| formula | symmetry | theory | cell volume per atom [Å3/atom] | measured |
|---|---|---|---|---|
| CaTaNi10 | Pmmm | r²SCAN | 13 | - |
| K$_{2}$Au$_{2}$PuTe$_{4}$ | C2/m | r²SCAN+rVV10 | 31 | - |
| Hf$_{2}$ZrInC | P4/mmm | r²SCAN | 18 | - |
| Na$_{3}$U$_{2}$HfN$_{6}$ | C2/m | r²SCAN | 14 | - |
| LaAuZn$_{2}$ | F$\bar{4}$3m | r²SCAN | 21 | - |
| CsNaAgCl3 | P21/m | r²SCAN+rVV10 | 28 | - |
| CrH$_{2}$C$_{4}$PO$_{4}$ | Cmce | r²SCAN+rVV10 | 14 | volume = 14.39 Å³/atom (123 K, diffraction) |
| V4W4Mo5 | C2/m | r²SCAN | 15 | - |
| rhombohedral AmRhSr3O6 | R-3c | r²SCAN | 15 | - |
| K$_{3}$AgCu$_{2}$F$_{9}$ | P$\bar{3}$m1 | r²SCAN | 14 | - |
| Y$_{5}$ZrSb$_{6}$ | C2/m | r²SCAN+rVV10 | 29 | - |
| Au3GaAl | Pmmn | r²SCAN | 18 | - |
| CaSi(BO$_{3}$)$_{2}$ | R$\bar{3}$ | r²SCAN | 9 | - |
| CaYAl$_{6}$ | Pmm2 | r²SCAN | 20 | - |
| Ti$_{6}$CBi | R$\bar{3}$m | r²SCAN | 17 | - |
| K3YTa2O8 | P-3m1 | r²SCAN | 18 | - |
| Ti2CoNiPt2Al2 | P-4m2 | r²SCAN | 14 | - |
| PbY$_{2}$I$_{2}$ | P$\bar{3}$m1 | r²SCAN+rVV10 | 36 | - |
| VW$_{2}$Te$_{2}$Se$_{4}$ | P3m1 | r²SCAN+rVV10 | 23 | - |
| Sc$_{3}$Co$_{2}$RuSn$_{3}$ | P$\bar{6}$2m | r²SCAN | 18 | - |
| Y$_{4}$CuZn$_{2}$Ga | R$\bar{3}$m | r²SCAN | 22 | - |
| La2CoIr3Si4 | P-4m2 | r²SCAN | 17 | - |
| Y$_{12}$Co$_{5}$Sn | Immm | r²SCAN | 25 | - |
| Cu3FeCmTi3O12 | R-3 | r²SCAN+U | 10 | - |
| SrCoPuO$_{5}$ | C2/c | r²SCAN+U | 15 | - |
| YZr$_{11}$ | P6/mmm | r²SCAN | 24 | - |
| Y$_{2}$VPd$_{9}$ | P4/mmm | r²SCAN | 16 | - |
| AgCu$_{3}$Cl$_{4}$ | I$\bar{4}$2m | r²SCAN | 21 | - |
| Y6NpO12 | R-3 | r²SCAN+U | 14 | - |
| Sc$_{2}$NiIr | P4/mmm | r²SCAN | 16 | - |
| RbK2BiSe3 | P213 | r²SCAN+rVV10 | 34 | - |
| Cr$_{5}$Ge$_{3}$B | P6$_{3}$/mcm | r²SCAN | 12 | - |